Computed values

EuGe2-type barium disilicide by SevenNet-l3i5 (machine-learned potential) => average volume per atom 25.9 A^3/atom; vs measured: volume 25.20 Å³/atom (diffraction)
Co2NiPdSi4 (P1), 2 + 2 superlattice by PET-OMat-S (machine-learned potential) => average volume per atom 11.9 A^3/atom
Ca₆Sn₂O (P3̄m1) by PBEsol => average volume per atom 25.6 A^3/atom
Ca₂MgBeSb₂H₂ (P3m1), 2/2 SL by PBEsol => average volume per atom 19.1 A^3/atom
Zn₂VSe₄ (I4̄) by PBEsol => average volume per atom 23.2 A^3/atom
ordered Zr₀.₅Hf₀.₂₅Ti₀.₂₅Si (P2₁), 2/2 SL by r2SCAN => average volume per atom 16.8 A^3/atom
AgPtCu2 (P2/c), 4 + 4 superlattice by r2SCAN => average volume per atom 14.1 A^3/atom
ordered Hg₀.₇₅Zn₀.₂₅S₀.₅Te₀.₅ (P3m1) by r2SCAN => average volume per atom 29.0 A^3/atom
RbAuC2 (P4/mmm) by PET-MAD-S 1.6 (machine-learned potential) => average volume per atom 26.1 A^3/atom
B8 aluminum phosphide by HSE06 => average volume per atom 15.9 A^3/atom
3R-tantalum diselenide by rev-vdW-DF2 => average volume per atom 22.0 A^3/atom; vs measured: TaSe2 (P63/mmc): volume 21.58 Å³/atom (diffraction)
Hf2Zr2RuRh3 (Amm2), 1 + 1 superlattice by PET-OMat-S (machine-learned potential) => average volume per atom 17.9 A^3/atom
ordered Ta₀.₅Nb₀.₅Co₃ (P4/mmm), 1/1 SL by PET-OMat-S (machine-learned potential) => average volume per atom 12.1 A^3/atom
MnAsTe₂ (R3̄m), 1/1 SL by PET-OMat-S (machine-learned potential) => average volume per atom 25.3 A^3/atom
TiVB₂ (C2/m), 4/4 SL by PET-OMAD-S (machine-learned potential) => average volume per atom 9.6 A^3/atom
TaIr₅ (Cmmm) by r2SCAN => average volume per atom 14.7 A^3/atom
wurtzite magnesium sulfide (P6₃mc) by PBEsol => average volume per atom 22.5 A^3/atom; vs measured: MgS (Fm-3m): volume 17.61 Å³/atom (diffraction)
BaHgGe (P6₃/mmc) by PET-MAD-S 1.6 (machine-learned potential) => average volume per atom 30.4 A^3/atom
CaPd₂SnSi (I4mm) by MACE-MPA-0 (machine-learned potential) => average volume per atom 20.2 A^3/atom
Li₄Ag (I4/m) by r2SCAN (remark: doubtful) => average volume per atom 16.9 A^3/atom
MoPd2 (I4/mmm) by SG4 => average volume per atom 14.6 A^3/atom
BaCa2SnO (P4/mmm) by PBEsol => average volume per atom 25.4 A^3/atom
Cd₃Zn₃SeSTe₄ (Pm), 1/1 SL by Stillinger-Weber (force field) => average volume per atom 28.4 A^3/atom
CaYSeS (P4mm), 2 + 2 superlattice by HSE06 => average volume per atom 23.1 A^3/atom
CaPd₂Al (Pmmn) by MACE-MPA-0 (machine-learned potential) => average volume per atom 20.5 A^3/atom
Pd2AgZn (P4/mmm) by PBEsol => average volume per atom 14.6 A^3/atom
ordered CaSn₂Se₁.₅S₁.₅ (P2/m), 1/1 SL by PBEsol => average volume per atom 25.1 A^3/atom
Cr3Mo3Ge2 (R-3), 2 + 2 superlattice by SevenNet-0 (machine-learned potential) => average volume per atom 13.8 A^3/atom
SrCaAg2As2 (P-3m1) by HSEsol => average volume per atom 22.9 A^3/atom
ordered Y₃Zn₀.₅Cd₀.₅N (Pmma), 2/2 SL by PET-OMat-S (machine-learned potential) => average volume per atom 21.7 A^3/atom
AgAuIn₄ (P6̄m2), 1/1 SL by PBEsol => average volume per atom 22.1 A^3/atom
ordered Ca₃Si₀.₅Ge₀.₅O (P4/mmm), 2/2 SL by r2SCAN => average volume per atom 20.8 A^3/atom